Volume, by material and method

C24H14N2O2S2 (P21/c)
- calculated, HSE06+D3: 10.43 Å³/atom
- calculated, rVV10: 9.925 Å³/atom
- calculated, LDA: 9.381 Å³/atom
- calculated, r2SCAN+D3(BJ): 10 Å³/atom
- measured: 10.27 Å³/atom (100 K, diffraction)

C12H12F12 (P-1)
- calculated, LDA: 8.566 Å³/atom
- calculated, r2SCAN+rVV10: 9.05 Å³/atom
- calculated, rVV10: 9.225 Å³/atom
- measured: 10.16 Å³/atom (293 K, diffraction)

Sr5(AsO4)3Cl apatite
- calculated, r2SCAN: 15.68 Å³/atom
- measured: 15.61 Å³/atom (298 K, diffraction)

Heusler Ni2TiGa (Fm-3m)
- calculated, PBE: 12.8 Å³/atom
- calculated, revPBE+D3: 12.11 Å³/atom
- calculated, PBE0: 12.4 Å³/atom
- calculated, revPBE: 13.04 Å³/atom
- calculated, LDA: 11.88 Å³/atom
- calculated, SevenNet-0 (machine-learned potential): 12.73 Å³/atom
- calculated, rVV10: 12.95 Å³/atom
- calculated, r2SCAN: 12.4 Å³/atom
- measured: 12.71 Å³/atom (diffraction)